Simulation summary

Q: What does rev-vdW-DF2 give for ordered GeS₀.₁₂₅Se₀.₈₇₅ (space group Pm, No. 6) (-2.4% strain applied along the [010] axis)?
A: The lattice constant a is 8.950 Å, the cell parameter along the b axis is 3.779 Å, the c-axis length is 10.98 Å, the ρ_calc is 5.211 g/cc, the mean NN distance is 2.560 Å and the shortest Se–X distance (X in the first shell) is 2.581 Å.

Q: What does HSE06 give for BaFeO3 (space group Pm-3m) (spins alternating (001) planes)?
A: The calculated energy band gap is 0.00 eV.

Task: estimate the PET-OMat-S (machine-learned potential) result for a sheet of Ge₂MoCrTe₆ (isotropic in-plane strain of -1%).
Answer: strain-induced change in total energy 1.607 meV per atom and avg. in-plane σ_2D (tension > 0) -0.620 N/m

Task: estimate the PET-OMat-S (machine-learned potential) result for LaLuB6C6 (space group R3m) (remark: doubtful: it relaxed to a cell whose proportions differ from the given one's by over 8%).
Answer: atomic volume 10.0 Å^3/atom

Q: What does MACE-MPA-0 (machine-learned potential) give for Fe3Ni3Si2 (space group Pmmm)?
A: The atomic volume is 11.2 Å^3/atom.

Q: What does SevenNet-l3i5 (machine-learned potential) give for Mn₃NiZn₄ (space group Cmmm, No. 65)?
A: The enthalpy of formation is -0.03 eV per atom.

Experimentally, unstrained Se (P3221) has a smallest direct gap of 1.95 eV (at an unstated temperature).
Task: estimate the HSE06@PBE result for trigonal Se (space group P3221) (+1.5% uniaxial strain along [11-20]).
Answer: calculated E_g (direct) 1.121 eV

Task: estimate the MACE-MPA-0 (machine-learned potential) result for Hf₃Ti₂MoN₆ (space group Pm, No. 6) (ε_biax = -0.8% in the (010) plane).
Answer: strain-induced change in total energy 1.771 meV per atom and half-trace of the in-plane stress tensor (compression negative) -3.335 GPa

Task: estimate the PBE+D3(BJ) result for TiPtTe4 (space group P2/m).
Answer: DOS within ~0.2 eV of E_F 0.586 states/eV per atom, near-E_F spin polarization 20.01 % and largest atomic spin magnetic moment 0.188 μ_B

Task: estimate the LDA result for AlPO4 (space group I-4) (remark: without LO-TO splitting).
Answer: highest-frequency Γ mode without LO–TO splitting 1089 cm^-1

Q: What does GFN1-xTB (tight binding) give for InGa2Al3P6 (space group Cm) (+0.8% uniaxial strain along [001])?
A: The atomic volume is 22.5 Å^3/atom.

Task: estimate the PW91 result for CuPt-ordered InGaP2 (space group R3m).
Answer: atomic volume 23.7 Å^3/atom

Q: What does PBEsol give for PbAl₂ZrO₆ (space group P4/mmm, No. 123)?
A: The calculated E_g (direct) is 2.663 eV.

Task: estimate the GFN1-xTB (tight binding) result for Ga₄P₂SbAs (space group Cm, No. 8) (ε_biax = +2.4% in the (001) plane).
Answer: strain-induced change in total energy 8.876 meV per atom and half-trace of the in-plane stress tensor (compression negative) 2.361 GPa

Q: What does PET-OMAD-S (machine-learned potential) give for fluorite-type nickel disilicide (-3% strain applied along the [001] axis)?
A: The wavenumber of the lowest-lying optical phonon at the Brillouin zone centre (negative if imaginary) is 304.7 cm^-1.

Task: estimate the MACE-MPA-0+D3(BJ) (machine-learned potential) result for K₆TaNbO₁₆ (space group C2, No. 5) (ε_biax = -3% in the (001) plane).
Answer: strain-induced change in total energy 5.754 meV per atom and half-trace of the in-plane stress tensor (compression negative) -2.004 GPa

Measurements on WMoS2Se2 (alloy, P63/mmc) find an optical gap of 1.74 eV (nanostructure, UV-Vis absorbance).
Q: What does rev-vdW-DF2 give for WMoS2Se2 (space group P3m1) (-1.2% biaxial strain in the (0001) plane)?
A: The calculated energy band gap is 0.74 eV.

Q: What does AM05 give for Sr₃ZrRuO₇ (space group I4mm, No. 107) (remark: doubtful: the run may have ended in a false, metastable or unconverged electronic or spin state)?
A: The net magnetization is 0.00 μ_B/atom.

Q: What does PBE give for Cs₂CuInCl₆ (space group Fm3̄m, No. 225)?
A: The atomic volume is 27.8 Å^3/atom.

When PbTiO3 (P4mm) is measured, the static permittivity is 200 (tetragonal perovskite, 298 K).
Q: What does LDA give for PbTiO3 (space group P4mm) (remark: doubtful)?
A: The static dielectric constant ε_0 is 146.6.

Q: What does rev-vdW-DF2 give for TiGeO₄ (space group P2₁/c, No. 14) (-4.5% strain applied along the [100] axis)?
A: The strain-induced change in total energy is 13.15 meV per atom and the uniaxial stress (tension positive) is -8.937 GPa.

Q: What does r2SCAN+D3(BJ) give for Ga₆Al₂TeSe₇ (space group P3m1, No. 156) (ε_biax = -1% in the (101̄0) plane)?
A: The c-axis length is 32.15 Å, the ρ_calc is 4.810 g/cc, the mean NN distance is 2.455 Å, the shortest Al–X distance (X in the first shell) is 2.442 Å, the distance from aluminum to the furthest atom in its first coordination sphere is 2.476 Å and the strain perpendicular to the (101̄0) plane is 0.395 %.

Task: estimate the PET-MAD-S 1.6 (machine-learned potential) result for Cd3Hg3Se2Te4 (space group P3m1).
Answer: enthalpy of formation -0.42 eV per atom

Task: estimate the PBEsol result for ZnAl₂ (space group P3̄m1, No. 164).
Answer: DOS within ~0.2 eV of E_F 0.349 states/eV per atom and mean carrier speed at the Fermi energy 12.82 10⁵ m/s

Q: What does r2SCAN+rVV10 give for WRuSi (space group F4̄3m, No. 216)?
A: The enthalpy of formation is -0.18 eV per atom.

Q: What does PBEsol give for ZnGaAlO₄ (space group Imma, No. 74) (ε_biax = -0.5% in the (001) plane)?
A: The atomic volume is 9.9 Å^3/atom.

Task: estimate the MS2 result for BaCaPd₄As₄ (space group I4/mmm, No. 139).
Answer: DOS within ~0.2 eV of E_F 0.317 states/eV per atom

Q: What does MACE-MPA-0 (machine-learned potential) give for Cu₂OSe (space group P6̄m2, No. 187)?
A: The enthalpy of formation is -0.18 eV per atom.

Task: estimate the PBE result for CuPt-ordered GaP₀.₅As₀.₅ (using the Al₂PAs cell parameters).
Answer: mean NN distance 2.408 Å and mean distance between the gallium site and the 4 closest atoms 2.433 Å

Task: estimate the PBEsol result for Ba₂TaZrO₆ (space group P4/mmm, No. 123) (under an applied pressure of 7.5 GPa).
Answer: DOS within ~0.2 eV of E_F 0.177 states/eV per atom

Task: estimate the AM05 result for TiMo (space group R3̄m, No. 166) (under an applied pressure of 1.5 GPa).
Answer: DOS within ~0.2 eV of E_F 1.249 states/eV per atom and mean carrier speed at the Fermi energy 4.298 10⁵ m/s

Q: What does PBEsol give for a sheet of MoReS₂Se₂ (remark: doubtful)?
A: The work function is 4.09 eV.